{"formula": "YSc2N3", "sg": "Pmmn", "xc": "DD-r2SCANH", "computed maximum bandgap in the neighbourhood of the Fermi energy [eV]": 0.952, "computed gap between the highest occupied and lowest unoccupied levels [eV]": 0.952}
{"formula": "Hf2Sn2S5Se3", "sg": "P3m1", "xc": "HSE06+D3(BJ)", "computed maximum bandgap in the neighbourhood of the Fermi energy [eV]": 1.297, "computed gap between the highest occupied and lowest unoccupied levels [eV]": 1.297}
{"formula": "Ca2SnTe3", "sg": "Immm", "case": "Bi substituting for Sn, 20% Bi", "xc": "r²SCAN", "computed maximum bandgap in the neighbourhood of the Fermi energy [eV]": 1.048, "computed gap between the highest occupied and lowest unoccupied levels [eV]": 0.000}
{"formula": "TiZr2GeO8", "sg": "Cmmm, no. 65", "case": "P-on-O substitution (next to 1 Ge and 2 Zr), site fraction 1/32", "xc": "PBEsol", "remark": "doubtful", "computed maximum bandgap in the neighbourhood of the Fermi energy [eV]": 0.921}
{"formula": "Sn2ZnBeAs4", "sg": "I-4, no. 82", "xc": "B1WC", "computed maximum bandgap in the neighbourhood of the Fermi energy [eV]": 1.153, "computed gap between the highest occupied and lowest unoccupied levels [eV]": 1.153}
{"formula": "rocksalt PbSe", "case": "Hf-on-Pb substitution, site fraction 1/16", "measured": "undoped PbSe (Fm-3m): band gap = 0.27 eV (powder, diffuse reflectance)", "xc": "SOGGA", "computed maximum bandgap in the neighbourhood of the Fermi energy [eV]": 0.590, "computed gap between the highest occupied and lowest unoccupied levels [eV]": 0.000}
{"formula": "Mo2TlO2Cl7", "sg": "P-1, no. 2", "case": "neutral vacant O site (site 1 of 2), 24-site supercell", "xc": "HSE06", "remark": "doubtful", "computed maximum bandgap in the neighbourhood of the Fermi energy [eV]": 1.814}
{"formula": "K2BaMgP2O8", "sg": "P-3m1", "case": "Sn substituting for P, 1 in 6", "xc": "HSE06@PBE", "computed maximum bandgap in the neighbourhood of the Fermi energy [eV]": 3.650, "computed gap between the highest occupied and lowest unoccupied levels [eV]": 2.116, "net μ_spin per cell [Bohr magnetons]": 1, "maximum local spin moment [Bohr magnetons]": 0.341}
{"formula": "CaBi2ZrO6", "sg": "R3", "case": "Cd substituting for Bi (site 2 of 2), 1 in 8", "xc": "HISS", "computed maximum bandgap in the neighbourhood of the Fermi energy [eV]": 4.309, "computed gap between the highest occupied and lowest unoccupied levels [eV]": 0.000, "net μ_spin per cell [Bohr magnetons]": 1, "maximum local spin moment [Bohr magnetons]": 0.088}
{"formula": "ordered ZrS0.5Se1.5", "case": "Cl-on-Se substitution (site 3 of 3) in a sheet, site fraction 1/18", "xc": "GFN1-xTB (tight binding)", "computed maximum bandgap in the neighbourhood of the Fermi energy [eV]": 0.848, "computed gap between the highest occupied and lowest unoccupied levels [eV]": 0.000}
{"formula": "NbTaAl2O8", "sg": "C2, no. 5", "xc": "HSEsol", "computed maximum bandgap in the neighbourhood of the Fermi energy [eV]": 4.316, "computed gap between the highest occupied and lowest unoccupied levels [eV]": 4.316}
{"formula": "zincblende CdSe", "measured": "band gap = 1.7 eV (sphalerite, 300 K, direct)", "xc": "r²SCAN", "computed maximum bandgap in the neighbourhood of the Fermi energy [eV]": 1.040, "computed gap between the highest occupied and lowest unoccupied levels [eV]": 1.040}
{"formula": "HfPt2O6", "sg": "P-31m", "xc": "HSE06", "computed maximum bandgap in the neighbourhood of the Fermi energy [eV]": 3.319, "computed gap between the highest occupied and lowest unoccupied levels [eV]": 3.319}
{"formula": "CrRbCl3", "sg": "P-1, no. 2", "case": "neutral Cl interstitial, 30-site supercell", "xc": "HSE06", "remark": "not the ground state; doubtful", "computed maximum bandgap in the neighbourhood of the Fermi energy [eV]": 1.984}
{"formula": "InSc2N3", "sg": "Cmcm, no. 63", "xc": "LDA", "computed maximum bandgap in the neighbourhood of the Fermi energy [eV]": 0.653, "computed gap between the highest occupied and lowest unoccupied levels [eV]": 0.653}
{"formula": "ScAlO3 perovskite", "sg": "Pnma", "case": "Ta substituting for Al, 25% Ta", "xc": "sX-LDA", "computed maximum bandgap in the neighbourhood of the Fermi energy [eV]": 4.188, "computed gap between the highest occupied and lowest unoccupied levels [eV]": 0.990}